First-principles data

PET-OMAD-S (machine-learned potential) predicts that Hg4 Te5 Zn1 [I-4m2] (+2.25% biaxial strain in the (110) plane, other dimensions held) has an energy relative to the unstrained structure of 8.938 meV per atom and an average in-plane stress (tensile positive) of 1.817 GPa.
hybrid DFT (HSE06) predicts that S1 Se1 Ti1 [P3m1] (on the lattice of HfSSe) has a calculated bandgap of 0.8 eV.
PBE+D3 predicts that Ga3 In5 S3 Se5 [Pm] (+1% biaxial strain in the (001) plane) (remark: doubtful: the gap is so narrow that the bands may be inverted) has a conduction-band effective mass of 0.07 m0.
SevenNet-l3i5+D3(BJ) (machine-learned potential) gives Ba3 Hf1 O9 Ti2 [P4mm] (remark: doubtful) a cell volume per atom of 13 Å3/atom.
PBE+D3(BJ) predicts that Pd1 Se1 Te1 [P3m1] has an electronic density of states near the Fermi level (within about 0.2 eV) of 0.462 states/eV per atom.
r2SCAN+rVV10 predicts that tetragonal tin(II) oxide (remark: without LO-TO splitting) has a top zone-centre optical mode of 479 cm-1.
rev-vdW-DF2 predicts that Cd1 S1 Se1 Zn1 [Amm2] has an enthalpy of formation of -0.4 eV atom⁻¹.
vdW-DF2 gives Ba3 O9 Ti2 Zr1 [P4mm] (at 5 GPa) a conduction-band effective mass of 0.66 m0.
PBEsol+SOC gives AuBe [Pm-3m] a cell volume per atom of 12 Å3/atom. Experiment gives AuBe (P213) a volume of 12.71 Å³/atom (diffraction).
HSE06@PBE predicts that Mo1 O9 W2 [Cmmm] (-1% uniaxial strain along [010]) has a calculated bandgap of 1.9 eV.
DFT (PBE) predicts that Zn2SeTe [P-4m2] (-1% uniaxial strain along [110]) (remark: without LO-TO splitting) has a top zone-centre optical mode of 185 cm-1.
PBE+D3(BJ)-ATM gives aluminium nitride (AlN) [F-43m] (-2% biaxial strain in the (111) plane) an energy relative to the unstrained structure of 13.43 meV per atom and an average in-plane stress (tensile positive) of -10.62 GPa.
PBE+U predicts that Fe1 O4 Zn3 [Pmn2_1] has a cell volume per atom of 13 Å3/atom.
LAK predicts that Ir2 Pd1 Pt1 Si4 [Pm] has an electronic density of states near the Fermi level (within about 0.2 eV) of 0.158 states/eV per atom.
r2SCAN+rVV10 predicts that 1T-iron diiodide (+2% uniaxial strain along [11-20]) has a mean ε_trans of -0.478 %.
DFT (PBEsol) predicts that Cd1 Se1 Te1 Zn1 [R3m] (remark: without LO-TO splitting) has a top zone-centre optical mode of 207 cm-1.